{"formula": "ordered Hf0.5Zr0.5FeAl", "sg": "P-62m", "xc": "PET-OMat-S (machine-learned potential)", "V/N [Å³ per atom]": 15.6}
{"formula": "zircon (ZrSiO4)", "experimental value": "volume = 10.91 Å³/atom (diffraction)", "xc": "DFT-PBE", "V/N [Å³ per atom]": 11.2}
{"formula": "Ti2WPdSi4 (titanium tungsten palladium silicide)", "sg": "Pm", "xc": "DFT-PBEsol", "V/N [Å³ per atom]": 14.4}
{"formula": "Cs3YBr6 (cesium yttrium bromide)", "sg": "Fm-3m", "case": "external pressure of 1.5 GPa", "xc": "DFT (LDA)", "V/N [Å³ per atom]": 39.3}
{"formula": "SnZn3Te4 (tin zinc telluride)", "sg": "P4/mmm", "xc": "DFT-PBE", "V/N [Å³ per atom]": 26.3}
{"formula": "BiTaS2 (bismuth tantalum sulfide)", "sg": "R-3m", "xc": "PET-OMAD-S (machine-learned potential)", "V/N [Å³ per atom]": 19.4}
{"formula": "Au9Ag2PdIn3 intermetallic", "sg": "P3m1", "xc": "DFT-PBE", "V/N [Å³ per atom]": 21.0}
{"formula": "Na3NbO8 (sodium niobium oxide)", "sg": "I-42m", "xc": "DFT-PBE", "V/N [Å³ per atom]": 13.0}